DFT results

With PBE+D3(BJ), we obtain for a P substitutional on S (site 3 of 4) in orthorhombic WMo<sub>3</sub>S<sub>8</sub> in Pmm2, #25 (1 in 16) a calculated largest gap near E<sub>F</sub> of 0.434 eV and a calculated highest occupied to lowest unoccupied eigenvalue gap of 0.000 eV.
Calculations on the (0001) beta-Sn<sub>3</sub>N<sub>4</sub> surface (6.9 Å film) with r2SCAN yield a VBM depth below vacuum of 5.4 eV. In experiments on Sn3N4 (Fd-3m), the ionisation energy is 5.9 eV (film).
Calculations on orthorhombic Na<sub>4</sub>AgCl<sub>5</sub> in Immm, #71 with PBE+D3(BJ) (remark: doubtful: it includes the strain energy of another functional's geometry) yield an E<sub>form</sub> of -1.7 eV/atom.
With r2SCAN, we obtain for a sheet of BN in Fmm2 (4 layers) a VBM depth below vacuum of 5.9 eV.
With PBE, we obtain for the (001) tetragonal PtPd<sub>2</sub> surface in I4/mmm, #139 (11.9 Å film) a specific surface energy of 1.6 J/m^2.
With r2SCAN, we obtain for a Cl substitutional on O (6-fold site) in orthorhombic BaTiO<sub>3</sub> in Cmm2, #35 (under +2.4% of biaxial strain in the (110) plane, 1 in 18) (remark: doubtful) a net spin magnetic moment per cell of 0.186 Bohr magnetons and a largest atomic spin magnetic moment of 0.039 Bohr magnetons.
With PBEsol, we obtain for a B substitutional on Ge (site 1 of 2) in orthorhombic SiGe<sub>3</sub>O<sub>8</sub> in Immm, #71 (11.1% B) a lattice parameter along the a axis of 5.621 Å, a length of lattice vector b of 6.174 Å, a lattice constant c of 6.216 Å, an average distance from the dopant site to its 6 nearest neighbors of 1.966 Å and a relative change in volume per atom of -0.377 %.
With r2SCAN, we obtain for hexagonal H<sub>4</sub>AsF in P6<sub>3</sub>mc, #186 a calculated largest gap near E<sub>F</sub> of 5.660 eV and a calculated highest occupied to lowest unoccupied eigenvalue gap of 5.660 eV.
With PET-MAD-S 1.6 (machine-learned potential), we obtain for gamma-TiAl in P4/mmm, #123 a cell volume per atom of 16 Å³ per atom.
With HSE06@PBE, we obtain for a (010)-oriented slab of InGaAlAs<sub>3</sub> (about 10 Å thick ({100} on the underlying tetragonal axes), with Sb for the outermost As) a CBM depth below vacuum of 3.8 eV.
With MS2, we obtain for Sb2Te3 in Pnma (remark: doubtful: it includes the strain energy of another functional's geometry) an E<sub>form</sub> of -0.1 eV/atom. When Sb2Te3 (R-3m) is measured, the formation enthalpy is -58.9 kJ/mol (at 298 K, by electromotive force measurements).
Calculations on the (0001) trigonal NbMo<sub>2</sub> surface in P-3m1, #164 (11.2 Å film) with PBE yield a specific surface energy of 3.1 J/m^2.
Calculations on the (111) Si surface (12.6 Å film, hydrogen-capped) with LDA yield a CBM depth below vacuum of 3.8 eV.
Calculations on monoclinic Hf<sub>2</sub>Zr<sub>2</sub>C<sub>3</sub>N in C2/m, #12 (under +0.8% of biaxial strain in the (10-10) plane (on the ordered crystal's own axes)) with r2SCAN yield a density of states within about 0.4 eV of the Fermi energy of 0.155 states/eV per atom.
Calculations on neutral H at an interstitial site in tetragonal Zr<sub>3</sub>TiO<sub>8</sub> in I-42m, #121 (24-atom cell) with PBEsol yield a greatest distance moved by any host atom of 0.358 Å.
Calculations on the (11-20) rhombohedral RbKCl<sub>2</sub> surface in R-3m, #166 (6.8 Å film) with PBE+D3(BJ) yield a CBM depth below vacuum of 1.5 eV.
With PBEsol, we obtain for a neutral missing N atom (site 1 of 6) in trigonal Y<sub>3</sub>ScIn<sub>4</sub>Al<sub>4</sub>N<sub>12</sub> in P3m1, #156 (24-atom cell) (remark: doubtful) a net spin magnetic moment per cell of 0.427 Bohr magnetons and a largest atomic spin magnetic moment of 0.045 Bohr magnetons.
Calculations on a (100) slab of argutite (GeO<sub>2</sub>) (6.6 Å film) with r2SCAN yield a VBM depth below vacuum of 8.9 eV.
With PBE+D3(BJ), we obtain for a neutral O vacancy (next to 3 W) in WMoO4 in P-6m2 (24-atom cell) an average outward breathing displacement of the defect's nearest neighbours of -0.015 Å and a greatest distance moved by any host atom of 0.018 Å.
Calculations on the (100) tetragonal Cd<sub>2</sub>ZnSSe<sub>2</sub> surface in I-4m2, #119 (6.3 Å film) with HSE06@PBE yield a CBM depth below vacuum of 3.8 eV.
With PBE, we obtain for Ru2Sb2TeS in P21 a cell volume per atom of 21 Å³ per atom.
Calculations on rhombohedral Sb<sub>2</sub>STe<sub>2</sub> in R3m, #160 with LDA (remark: doubtful) yield a CBM effective mass of 0.10 m₀.
With r2SCAN, we obtain for a Pd substitutional on Li in rhombohedral Li<sub>2</sub>CdMn<sub>3</sub>O<sub>8</sub> in R-3m, #166 (1 in 4) (remark: doubtful) a net spin magnetic moment per cell of 17 Bohr magnetons and a largest atomic spin magnetic moment of 2.623 Bohr magnetons.
With PET-OMAD-S (machine-learned potential), we obtain for a Bi substitutional on Sn in monoclinic SnGe<sub>2</sub>Te<sub>3</sub> in Cm, #8 (1 in 4) an energy of substitution of 0.3 eV.